Computed values

With CHGNet 0.3.0 (machine-learned potential), we obtain for tetragonal ordered Ca0.25Sr0.75S (P4/mmm, no. 123) (+3% (100) biaxial strain, out-of-plane dimension fixed) a strain energy of 13.45 meV per atom and an average in-plane stress (tensile positive) of 2.505 GPa.

Calculations on Sr2ZnSbBi (Pmmn) with M06-SX yield a calculated E_gap of 0.33 eV.

With AM05, we obtain for RuMoSi4C6 (P3m1) a density of states within about 0.4 eV of the Fermi energy of 0.288 states/eV per atom.

Calculations on rhombohedral rubidium hexachlorozirconate (R-3, no. 148) with r²SCAN+D3(BJ)-ATM yield a volume per atom of 28.7 Å3/atom. As measured, Rb2ZrCl6 (Fm-3m) has a volume of 29.29 Å³/atom (diffraction).

With LDA, we obtain for cubic cobalt phosphoselenide (P2_13, no. 198) a calculated E_gap of 0.84 eV.

With HSE06, we obtain for tetragonal MnV2 (I4/mmm, no. 139) a volume per atom of 12.0 Å3/atom.

With HSE06, we obtain for trigonal HgS6Se2Zn7 (P3m1, no. 156) (remark: doubtful: it includes the strain energy of another functional's geometry) a ΔEf of -0.84 eV per atom.

Calculations on rhombohedral Au3NbS3Te (R3m, no. 160) with HISS yield a me* of 0.34 m0.

Calculations on FrAu2CuSe2 (C2/m) with PBEsol yield a volume per atom of 30.7 Å3/atom.

Calculations on monoclinic aluminium antimonate (P2_1/c, no. 14) (lattice parameters set to ScSbO4 values) with r2SCAN yield a mean nearest-neighbor separation of 2.022 Å and an average nearest-neighbor distance at the 6-coordinate Al site of 2.044 Å.

With r2SCAN, we obtain for LiFeF6 (P312) a ΔEf of -2.31 eV per atom.

With PBEsol, we obtain for tetragonal CSi7 (I-42m, no. 121) a compression modulus of 114 GPa.

Calculations on In4P3As (R-3m) with HSE12s yield a lowest q = 0 optical phonon frequency ν_opt (minus sign if imaginary) of 50.65 cm⁻¹.

With rVV10, we obtain for W3MoS7O (Pm) a mh* (harmonic average over directions) of 0.737 m0, an isotropic shear modulus μ (Hill approximation) of 37.88 GPa, an aggregate Young's modulus Y (VRH) of 93.99 GPa, a highest Γ-point phonon frequency of the simulation cell of 536.5 cm⁻¹, an energy relative to the composition-weighted average of W3MoS8 and W3MoO8 in their Pmm2 forms of 37.00 meV per atom and a ν_VRH of 0.241.

Calculations on ScAlO3 (P21/m) (+3% biaxial strain in the (100) plane) with r²SCAN+D3(BJ)-ATM yield a lowest q = 0 optical phonon frequency ν_opt (minus sign if imaginary) of 127.0 cm⁻¹, an average electronic part of the relative permittivity of 3.342 and a n_avg (long-wavelength limit, mean over directions) of 1.828.

Calculations on Mo3Ta2NbC6 (P-3m1) with PBEsol yield a compression modulus of 347 GPa.

With HSE06+D3(BJ), we obtain for trigonal Hf2S2Se4Ti (P-3m1, no. 164) a calculated E_gap of 0.38 eV.

With PBEsol, we obtain for tetragonal BHf5N4 (I4/m, no. 87) (at 6 GPa) a lowest q = 0 optical phonon frequency ν_opt (minus sign if imaginary) of 134.1 cm⁻¹.

With MS1, we obtain for trigonal Al6AsP2Sb3 (P3m1, no. 156) a volume per atom of 25.5 Å3/atom.

Calculations on tetragonal HfInZnZr (I4/mmm, no. 139) (at 15 GPa) with HSE06 yield a density of states within about 0.2 eV of the Fermi energy of 0.557 states/eV per atom.

With TASK, we obtain for tetragonal ordered In0.6Al0.4P (I-4m2, no. 119) a me* of 0.28 m0.

With PBEsol, we obtain for rhombohedral Cd2Pb2SeTe3 (R3m, no. 160) a mh* (harmonic average over directions) of 0.630 m0.

Calculations on tetragonal Cd2Cl7Rb3 (I4/mmm, no. 139) with HSE06 yield a calculated min. direct gap of 4.383 eV.

Calculations on CdZn7S8 (P3m1) with PBEsol yield a ΔEf of -0.79 eV per atom.